1. MgV2O4 [I4_1/amd, No. 141], Al_Mg defect, 1/4 substitution: r²SCAN (remark: not the ground state) lattice constant a 5.935 Å, lattice constant c 8.333 Å, mean distance from the doped site to its 4 nearest neighbours 1.794 Å, change in volume per atom -0.642 %
2. Mg7In [C2/m, No. 12], Zn_In defect, 1/4 substitution: r²SCAN lattice constant a 6.316 Å, lattice constant b 6.295 Å, lattice constant c 9.444 Å, mean distance from the doped site to its 12 nearest neighbours 3.085 Å, change in volume per atom -1.373 %
3. Rb3NaW2O8 [P-3m1, No. 164], Ta_W defect, 1/6 substitution: r²SCAN lattice constant a 6.158 Å, lattice constant c 7.930 Å, mean distance from the doped site to its 4 nearest neighbours 1.851 Å, change in volume per atom 0.644 %
4. Fe3SnC [Pm-3m, No. 221], In_Sn defect, 1/8 substitution: GGA-PBEsol lattice constant a 3.787 Å, mean distance from the doped site to its 12 nearest neighbours 2.697 Å, change in volume per atom 0.357 %
5. CdZn2SSe2 [Cm]: HSE lattice constant a 7.052 Å, lattice constant b 4.070 Å, lattice constant c 9.989 Å, density 5.018 g/cm³, mean distance to the nearest neighbour 2.436 Å, mean distance from Se to its 4 nearest neighbours 2.503 Å
6. V3Cr2 [I4/mmm, No. 139]: r²SCAN lattice constant a 2.910 Å, lattice constant c 14.62 Å
7. Sc5S6 [C2/m]: r²SCAN lattice constant a 6.359 Å, lattice constant b 11.00 Å, lattice constant c 6.354 Å
8. Mo5S6Se4 [Cm]: r2SCAN+D3(BJ) lattice constant a 12.79 Å, lattice constant b 3.224 Å, lattice constant c 14.45 Å, density 5.773 g/cm³, mean distance to the nearest neighbour 2.429 Å, β of the conventional cell 107.4 °
9. Rb2GeAs2 [Ibam, No. 72], Sb_As defect, 1/12 substitution: HSE lattice constant a 7.398 Å, lattice constant b 14.03 Å, lattice constant c 6.671 Å, mean distance from the doped site to its 2 nearest neighbours 2.656 Å, change in volume per atom 1.679 %
10. Cu2In2S3Te [C2, No. 5], Cd_Cu defect, 1/8 substitution: r²SCAN lattice constant a 12.86 Å, lattice constant b 5.763 Å, lattice constant c 5.747 Å, mean distance from the doped site to its 4 nearest neighbours 2.626 Å, change in volume per atom 2.946 %
11. Tl2CdSe2 [Pbam, No. 55]: r²SCAN (remark: doubtful: two programs disagree under PBEsol) lattice constant a 6.293 Å
12. CaAg2Se2 [P-3m1, No. 164], In_Ca defect, 1/6 substitution: r²SCAN lattice constant a 4.331 Å, lattice constant c 7.138 Å, mean distance from the doped site to its 6 nearest neighbours 2.955 Å, change in volume per atom 0.033 %
13. ZrTiTe4 [P2/m]: r2SCAN+D3(BJ) lattice constant a 6.613 Å, lattice constant b 3.886 Å, lattice constant c 6.736 Å; vs expt.: c = 6.55 Å (X-ray diffraction, on the paper's own axes)
14. D019 WIr3 [P63/mmc], As substituting for W, 1 in 6: r²SCAN lattice constant a 5.514 Å, lattice constant c 4.425 Å, mean distance from the doped site to its 12 nearest neighbours 2.773 Å, change in volume per atom 0.255 %
15. HfZr3Se4Te4 [Cm, No. 8], Sb_Te defect (site 4 of 4), with 12.5% antimony: r2SCAN+D3(BJ) lattice constant a 26.86 Å, lattice constant b 3.855 Å, lattice constant c 6.683 Å, mean distance from the doped site to its 3 nearest neighbours 2.908 Å, change in volume per atom -1.304 %
16. LiBa2ReN4 [P2_1/m, No. 11]: HSE lattice constant a 6.524 Å, lattice constant b 5.985 Å, lattice constant c 7.511 Å; vs expt.: a = 6.51, b = 5.989, c = 7.374 Å (single crystal, single-crystal X-ray diffraction, on the paper's own axes)
17. Sc2Pd3Au4 [C2/m, No. 12]: r²SCAN lattice constant a 9.268 Å, lattice constant b 4.078 Å, lattice constant c 8.567 Å, density 13.09 g/cm³, mean distance to the nearest neighbour 2.820 Å, β of the conventional cell 110.3 °
18. Zr2TiGeO8 [C222, No. 21], Nb_Ti defect, 1/4 substitution: r²SCAN lattice constant a 5.476 Å, lattice constant b 10.22 Å, lattice constant c 5.476 Å, mean distance from the doped site to its 6 nearest neighbours 1.994 Å, change in volume per atom 1.201 %
19. ScAg2Zn [Cmcm, No. 63]: r²SCAN lattice constant a 5.887 Å, lattice constant b 10.41 Å, lattice constant c 4.632 Å, density 7.628 g/cm³, mean distance to the nearest neighbour 2.855 Å, shortest distance between two atoms 2.833 Å
20. Fe3Pd4Ni [C2/m, No. 12]: r²SCAN lattice constant a 5.410 Å, lattice constant b 5.411 Å, lattice constant c 7.857 Å
21. BaPbOsO6 [P312, No. 149]: HSE lattice constant a 5.662 Å, lattice constant c 5.488 Å
22. divanadium trisulfide (V2S3) [P-1, No. 2], Br_S defect (site 2 of 3), 1/18 substitution: GGA-PBEsol lattice constant a 5.635 Å, lattice constant b 5.624 Å, lattice constant c 6.615 Å, mean distance from the doped site to its 4 nearest neighbours 2.633 Å, change in volume per atom 2.128 %
23. NbRuCoAg [Pmmm, No. 47], Pt_Ru defect, with 25% platinum: GGA-PBEsol lattice constant a 3.586 Å, lattice constant b 3.926 Å, lattice constant c 4.034 Å, mean distance from the doped site to its 12 nearest neighbours 2.755 Å, change in volume per atom 0.687 %
24. PdGeSe3 [C2/m, No. 12], Al_Ge defect, 1/6 substitution: r2SCAN+rVV10 lattice constant a 14.62 Å, lattice constant b 3.646 Å, lattice constant c 9.360 Å, mean distance from the doped site to its 4 nearest neighbours 2.389 Å, change in volume per atom -1.538 %
25. indium orthovanadate-V, Ta_V defect, 1/4 substitution: HSE lattice constant a 4.758 Å, lattice constant b 5.686 Å, lattice constant c 4.986 Å, mean distance from the doped site to its 6 nearest neighbours 1.983 Å, change in volume per atom 3.030 %
26. Ba2VS4 [P2_1/m, No. 11], Nb_V defect, 1/4 substitution: r²SCAN lattice constant a 6.935 Å, lattice constant b 6.761 Å, lattice constant c 8.950 Å, mean distance from the doped site to its 4 nearest neighbours 2.271 Å, change in volume per atom 2.001 %
27. CsLiMnTe2 [I-4m2, No. 119]: r²SCAN (remark: not the ground state) lattice constant a 4.599 Å, lattice constant c 15.65 Å
28. 2H-MoTe2 [P63/mmc], Lu substituting for Mo, 1 in 8: r2SCAN+rVV10 lattice constant a 3.593 Å, lattice constant c 14.10 Å, mean distance from the doped site to its 6 nearest neighbours 2.881 Å, change in volume per atom 2.284 %
29. Ti3SiO8 [Cm, No. 8], vanadium-on-Ti substitution (5-fold site), 1/9 substitution: HSE lattice constant a 11.90 Å, lattice constant b 3.647 Å, lattice constant c 6.361 Å, mean distance from the doped site to its 5 nearest neighbours 1.868 Å, change in volume per atom -0.352 %
30. ScAl2 [P6_3/mmc, No. 194]: r²SCAN lattice constant a 5.331 Å, lattice constant c 8.761 Å, density 3.047 g/cm³, mean distance to the nearest neighbour 2.787 Å, shortest distance between two atoms 2.599 Å; vs expt.: ScAl2 (Fd-3m): density 3.017 g/cm³ (X-ray density)
31. Hf6In5Sb [Cmmm], Tl substituting for In (site 2 of 3), 1 in 15: r²SCAN lattice constant a 4.418 Å, lattice constant b 13.33 Å, lattice constant c 8.757 Å, mean distance from the doped site to its 12 nearest neighbours 3.142 Å, change in volume per atom 0.165 %
32. LaTi2O6 [I-42m, No. 121]: r²SCAN lattice constant a 5.445 Å, lattice constant c 7.758 Å